First-principles data

When the (100) surface of PbBiO2F (P21/m) (12.3 Å film) is calculated with MS-B86bl, the ionisation energy is 5.18 eV.
We ran r²SCAN+rVV10+SOC on a (100)-oriented Ba2MgS2I2 surface (#139) (film thickness 12.4 Å) and found that its ionisation energy is 4.62 eV.
We ran DFT (r2SCAN) on the (001) surface of SrGeN2 (P21/c) (10.5 Å film) and found that its ionisation energy is 3.34 eV.
As measured, GaS (P63/mmc) has an ionisation energy of 6.5 eV (ultraviolet photoemission in ultrahigh vacuum). We ran MS1 on a two-dimensional (2D) nanosheet of GaS (#12) (3-layer slab) and found that its ionisation energy is 5.89 eV.